First-principles data

## ZrSe3 in P21/m, +3% biaxial strain in the (001) plane
GFN1-xTB (tight binding) results
average volume per atom: 23 Å^3/atom
experimental value: unstrained ZrSe3 (P21/m): volume = 23.89 Å³/atom (diffraction)

## CdAl4P4Se in R3m
BEEF-vdW results
calculated minimum direct band gap: 2.054 eV

## orthorhombic ScCa2C3 in Immm
HSE12 results
calculated energy gap: 0.0 eV

## WRu2Ir in Ama2
r2SCAN meta-GGA results
N(E) within ~0.2 eV of E_F: 0.588 states/eV per atom

## Cu3Au-type Ir3Ti, +2% isotropic strain within the (001) plane
rev-vdW-DF2 results
average volume per atom: 15 Å^3/atom
experimental value: unstrained Ir3Ti (Pm-3m): volume = 14.21 Å³/atom (diffraction)

## tetragonal CdAg5Sr in I-4m2
r2SCAN meta-GGA results
average volume per atom: 21 Å^3/atom

## cubic CuPtCoTi in F-43m
HSE06 hybrid DFT results
average volume per atom: 13 Å^3/atom

## ZnPbPAs in R3m
r2SCAN meta-GGA results
remark: metallic, and in good metals electrons carry most of the heat; the lattice part leaves out scattering by electrons, so may be too high
lowest zone-center optical phonon frequency (negative if imaginary): 46.16 cm⁻¹
lattice thermal conductivity at room temperature, averaged over x, y and z: 14.86 W m-1 K-1
phonon thermal conductivity perpendicular to the c-axis at room temperature: 17.87 W m-1 K-1
lattice thermal conductivity κ_L along c at room temperature: 8.825 W m-1 K-1
directionally averaged lattice thermal conductivity at room temperature without isotope scattering: 15.24 W m-1 K-1

## CdHg5Se2Te4 in C2
r2SCAN meta-GGA results
formation enthalpy: -0.3 eV/atom

## rhombohedral Pb2Sc3 in R-3m
HISS results
N(E) within ~0.2 eV of E_F: 0.426 states/eV per atom

## tetragonal Lu4CNO2 in I4/mmm
r2SCAN meta-GGA results
formation enthalpy: -2.3 eV/atom

## BaCdTiSe4 in P4/nbm, on the lattice of BaZnTiSe4
r2SCAN meta-GGA results
nearest-neighbor distance averaged over all atoms: 2.566 Å
mean distance d_avg of the 4 nearest atoms from the Cd site: 2.593 Å